First-principles data

At the r²SCAN level, CaScCu2Ge2 [P-3m1] shows a computed band gap E_g of 0.00 eV. According to r²SCAN, Ti3MoCo2Si2Ge [Imm2] has a formation energy per atom of -0.67 eV/atom. At the HSE level, ScSi2 (scandium disilicide) [Cmcm] (cell parameters taken from ScGe2) shows a computed band gap E_g of 0.00 eV. According to SevenNet-0 (machine-learned potential), TaP [Cmcm] (-1% biaxial strain in the (001) plane) (remark: doubtful: it relaxed to a cell whose proportions differ from the given one's by over 8%) has an E_strained − E_unstrained of 1.721 meV/atom and a mean biaxial stress (tension positive) of -1.523 GPa. According to r²SCAN, CaZnSSe [P63mc] has a formation energy per atom of -1.43 eV/atom. According to r2SCAN+rVV10, ZrTiSe3Te [Cm] ((100) plane strained biaxially by -3%) has a near-Fermi-level density of states (DOS, window half-width ≈ 0.2 eV) of 0.217 states/eV per atom, an E_strained − E_unstrained of 18.14 meV/atom and a mean biaxial stress (tension positive) of -3.814 GPa. According to rMS-RPBEl, Zn2EuSb2 [P-3m1] (remark: doubtful: it includes the strain energy of another functional's geometry) has a formation energy per atom of -0.47 eV/atom. According to SCAN, MgLaLuO4 [Aem2] (6 GPa) has a computed smallest direct gap of 4.406 eV. According to HSE, Mg4S2SeTe [P-4m2] has a computed smallest direct gap of 2.728 eV and a directionally averaged hole effective mass (harmonic mean) of 0.631 m0. At the r2SCAN+D3(BJ) level, 4Hb-TaSe2 [P63/mmc] (+2.4% biaxial strain in the (10-10) plane) shows a volume of 22.8 A^3/atom. Measurements on unstrained TaSe2 (P63/mmc) find a volume of 21.75 Å³/atom (diffraction). According to PET-OMat-S (machine-learned potential), NaLaIn2I6 [R3] (-4.5% uniaxial strain along [0001]) has a volume of 46.0 A^3/atom. According to PET-MAD-S 1.6 (machine-learned potential), Pb2CdSnTe4 [Imm2] has a volume of 32.8 A^3/atom. At the GGA-PBEsol level, TaFeN4 [P21212] shows a near-Fermi-level density of states (DOS, window half-width ≈ 0.4 eV) of 0.434 states/eV per atom. According to PET-OMat-S (machine-learned potential), Ti6NiBi2 [P-62m] has a G_VRH of 44.51 GPa, an aggregate Young's modulus Y (VRH) of 116.9 GPa, a C11 of 165.1 GPa, a C12 of 84.04 GPa, a C13 of 79.93 GPa and a C33 of 128.3 GPa. According to PET-OMat-S (machine-learned potential), WFeB2 [Pnma] (+1% uniaxial deformation along [001]) has an E_strained − E_unstrained of 1.187 meV/atom and a σ_uniaxial (tensile > 0) of 2.549 GPa. According to r²SCAN, YSc5AlN7 [R3m] has a lattice constant a of 3.190 Å, a unit cell dimension c of 54.57 Å, a density of 4.545 g cm⁻³ and a mean nearest-neighbour distance of 2.240 Å. At the HSE level, YScC3N6 [Cm] shows an onset of the high-absorption region (α ≥ 10/μm) of 4.288 eV, a reflectance R at λ = 589 nm of 14.51 %, a real part of the complex refractive index at 589 nm of 2.231, an imaginary part of the refractive index at 589 nm of 0.000, a real part of the complex refractive index at 193 nm of 2.186 and an imaginary part of the refractive index at 193 nm of 1.291. At the WC level, HfPd4Ga3 [R-3m] shows a volume of 15.3 A^3/atom. At the HSE level, Ti2N2Se [P-3m1] shows a bulk modulus B_0 of 173 GPa. At the HSE06+D3 level, C4H3P3 [Pc] shows a computed smallest direct gap of 2.850 eV. At the GGA-PBEsol level, AuCuIn2Bi4 [P3m1] ((0001) plane strained biaxially by +1%) shows a computed band gap E_g of 0.00 eV. At the r2SCAN+SOC level, Nb2Mo5 [I4/mmm] shows a near-Fermi-level density of states (DOS, window half-width ≈ 0.2 eV) of 0.506 states/eV per atom. At the GGA-PBEsol level, Zr2Rh4NiPd [Cmmm] shows a volume of 14.7 A^3/atom. According to GGA-PBEsol, GaIn3P2Sb2 [Amm2] has a G_VRH of 26.50 GPa, an aggregate Young's modulus Y (VRH) of 68.42 GPa, a Voigt-Reuss-Hill Poisson ratio ν_VRH of 0.291, an empirical-model Hv of 4.002 GPa, a longitudinal sound speed in the polycrystalline material of 4.126 km s⁻¹ and an aggregate shear-wave velocity V_S of 2.240 km s⁻¹. At the r²SCAN level, Sr3Ag2Zn2P4 [P-3m1] shows a lattice constant a of 4.290 Å, a unit cell dimension c of 15.39 Å, a density of 4.965 g cm⁻³, a mean nearest-neighbour distance of 2.656 Å, a shortest Ag nearest-neighbour distance of 2.477 Å and a maximum distance from Ag to its first-shell neighbors of 2.477 Å. At the r²SCAN level, ScSeF [P63mc] shows a volume of 17.8 A^3/atom. At the TM level, HgAsP [R3m] (remark: doubtful: it includes the strain energy of another functional's geometry) shows a formation energy per atom of 0.07 eV/atom. According to sX-LDA, HfPtVS6 [P312] has a highest spin moment of any atom of 1.944 μB. At the r²SCAN level, FeBiO4 [I41md] shows a volume of 12.3 A^3/atom. At the MACE-MPA-0 (machine-learned potential) level, MgIrRuNiC [Pmmm] shows a volume of 12.5 A^3/atom. At the GGA-PBEsol level, Hf5Ag3 [P4/mmm] (cell parameters taken from Hf5Pd3) shows a near-Fermi-level density of states (DOS, window half-width ≈ 0.2 eV) of 0.704 states/eV per atom. According to SCAN, Cu4Ge2Se3S3 [Pmm2] (Pmm2 site ordering, fraction of unlike pairs = 56%) (remark: doubtful: it includes the strain energy of another functional's geometry) has a formation energy per atom of -0.33 eV/atom.